According to EAM (force field), rhombohedral Al2CuAgAu4 in R-3m (remark: without LO-TO splitting) has a highest optical phonon frequency at Γ of 221 1/cm.
According to rVV10, triclinic C12H16Cl2CuN4O8 in P-1 (remark: without LO-TO splitting) has a highest optical phonon frequency at Γ of 3368 1/cm.
According to GGA-PBEsol, orthorhombic RhTa in Pnma (remark: without LO-TO splitting) has a highest optical phonon frequency at Γ of 232 1/cm.
At the MACE-MPA-0 (machine-learned potential) level, rhombohedral PdRh4Si2 in R-3m (remark: without LO-TO splitting) shows a highest optical phonon frequency at Γ of 307 1/cm.
At the SevenNet-l3i5 (machine-learned potential) level, Rh3Al4 in R-3m (remark: without LO-TO splitting) shows a highest optical phonon frequency at Γ of 329 1/cm.
According to MACE-MPA-0 (machine-learned potential), tetragonal Ni6MnZr in P4/mmm (remark: without LO-TO splitting) has a highest optical phonon frequency at Γ of 257 1/cm.
According to GGA-PBEsol, orthorhombic AlIn2NAs2 in Imm2 (remark: without LO-TO splitting) has a highest optical phonon frequency at Γ of 423 1/cm.
According to vdW-DF3-opt2, ZrPtPb in F-43m (remark: without LO-TO splitting) has a highest optical phonon frequency at Γ of 173 1/cm.
According to MACE-MPA-0 (machine-learned potential), BaLiBi in P63/mmc (remark: without LO-TO splitting) has a highest optical phonon frequency at Γ of 286 1/cm.
According to GGA-PBEsol, cubic Ir3Ti5 in Im-3m (remark: without LO-TO splitting) has a highest optical phonon frequency at Γ of 305 1/cm.
According to MACE-MPA-0 (machine-learned potential), rhombohedral MgB2GeO6 in R-3 (remark: without LO-TO splitting) has a highest optical phonon frequency at Γ of 1203 1/cm.
According to PET-MAD-S 1.6 (machine-learned potential), Pt7Pd in Fm-3m (remark: without LO-TO splitting) has a highest optical phonon frequency at Γ of 197 1/cm.
At the PET-MAD-S 1.6 (machine-learned potential) level, tetragonal Zr2GeAs3 in P-4m2 (remark: without LO-TO splitting) shows a highest optical phonon frequency at Γ of 208 1/cm.
At the GGA-PBEsol level, tetragonal MnLaSiN in P4/nmm (remark: without LO-TO splitting) shows a highest optical phonon frequency at Γ of 723 1/cm.
According to PET-OMat-S (machine-learned potential), tetragonal Al4Au4PdNi3Pt4 in I4mm (remark: without LO-TO splitting) has a highest optical phonon frequency at Γ of 389 1/cm.
At the GGA-PBEsol level, O3-CoNaO2 in R-3m (-1% uniaxial strain along [1-100]) (remark: without LO-TO splitting) shows a highest optical phonon frequency at Γ of 580 1/cm. Experimentally, unstrained CoNaO2 (R-3m) has a highest zone-centre phonon of 586 cm⁻¹ (powder, Raman scattering).